Simulation summary

1. VSi2 (Fddd), -1.5% biaxial strain in the (100) plane, other dimensions held: PBEsol calculated VBM–CBM gap 0.00 eV; vs lab value: unstrained VSi2 (P6222): band gap 0 eV (a metal, no gap)
2. Ca2HfVN4 (P2/m): BEEF-vdW mean atomic volume 12.1 Å³/atom
3. Al₆GaP₇ (I4̄m2, tetragonal): r2SCAN+rVV10 hole effective mass (harmonic mean over directions) 0.352 mₑ
4. Ag₂KRbTe₄Zr (P2, monoclinic): SevenNet-l3i5 (machine-learned potential) mean atomic volume 36.2 Å³/atom
5. Cl₃H₄NSn (R3, rhombohedral), P = 1.5 GPa: r2SCAN+D3(BJ) (remark: without LO-TO splitting) highest optical phonon frequency at Γ 3424 1/cm
6. ZrHf2S3Se3 (P3m1): optB88-vdW electron effective mass m* 0.57 mₑ
7. Ba₃InO (Pm3̄m, cubic), +3% (001) biaxial strain: SevenNet-l3i5 (machine-learned potential) strain energy 8.351 meV per atom, mean in-plane stress (negative in compression) 1.222 GPa
8. Fe₂Hf₃Ni (P4/mmm, tetragonal): HSE06 DOS within ~0.4 eV of E_F 0.449 states/eV per atom
9. BaIn4GeSi2 (P4/mmm), on the lattice of BaMg4GeSi2: SG4 DOS within ~0.2 eV of E_F 0.522 states/eV per atom
10. F₅GaK₂ (P4/mmm, tetragonal): r2SCAN+SOC mean atomic volume 16.8 Å³/atom
11. Al₄Nb₂Sc (I4/mmm, tetragonal): SevenNet-0 (machine-learned potential) (remark: without LO-TO splitting) highest optical phonon frequency at Γ 336 1/cm
12. CaYCd2 (Fm-3m): r2SCAN bulk resistivity at room temperature 18.8 μΩ·cm
13. CdPb₃S₄ (Pm3̄m, cubic): r2SCAN ΔE_f -0.65 eV atom⁻¹
14. HfPtSi (F-43m), at 2.5 GPa: HSE06 calculated smallest valence-to-conduction band gap at the same k-point 2.745 eV
15. RhSbV (F4̄3m, cubic): PBEsol lowest optical phonon frequency at Γ (imaginary shown as negative) 201.8 1/cm
16. TaO (Fm-3m), on the lattice of TaC: PBEsol DOS within ~0.2 eV of E_F 0.645 states/eV per atom, Fermi velocity averaged over the Fermi surface 8.098 10⁵ m/s
17. GaY₂Zn₆ (P3̄m1, trigonal): HSE06 DOS within ~0.2 eV of E_F 0.471 states/eV per atom
18. Sc2IrSn (P4/mmm): PBEsol (remark: without LO-TO splitting) highest optical phonon frequency at Γ 271 1/cm
19. CuF₆GaNa₂ (C2/m, monoclinic): PBEsol+D3(BJ) (remark: without LO-TO splitting) highest optical phonon frequency at Γ 571 1/cm
20. Ag₂S₃Si (Cc, monoclinic): r2SCAN lowest optical phonon frequency at Γ (imaginary shown as negative) 23.12 1/cm, one-third of the trace of the high-frequency dielectric tensor 6.228, n_∞ (orientational average) 2.496
21. PbNb₂O₆ (lead metaniobate) (C2/m, monoclinic): LDA ΔE_f -2.71 eV atom⁻¹
22. S₃SeTeZn₅ (Imm2, orthorhombic): r2SCAN+D3(BJ) (remark: doubtful: it includes the strain energy of another functional's geometry) ΔE_f -0.85 eV atom⁻¹
23. Ag₃Te₄V (P4̄3m, cubic): PBEsol stiffness matrix element C44 6.69 GPa, polycrystalline Poisson's ratio ν (Hill average) 0.324, polycrystalline P-wave velocity 2.357 km s⁻¹, v_t (polycrystal) 1.204 km s⁻¹, θ_D^el 128.0 K
24. β-cristobalite SiO2 (I-42d): sX-LDA calculated smallest valence-to-conduction band gap at the same k-point 7.387 eV; vs lab value: SiO2 (P42/mnm): optical gap 8.75 eV (single crystal, 290 K, optical absorption threshold)